{"formula": "InGa5As6", "sg": "Cm, No. 8", "xc": "GFN1-xTB (tight binding)", "volume [Å³/atom]": 24.2}
{"formula": "orthorhombic indium(II) sulfide", "case": "pressurized to 3 GPa", "xc": "SevenNet-0 (machine-learned potential)", "volume [Å³/atom]": 22.5, "lab value": "InS (Pnnm) at ambient pressure: volume = 23.29 Å³/atom (diffraction)"}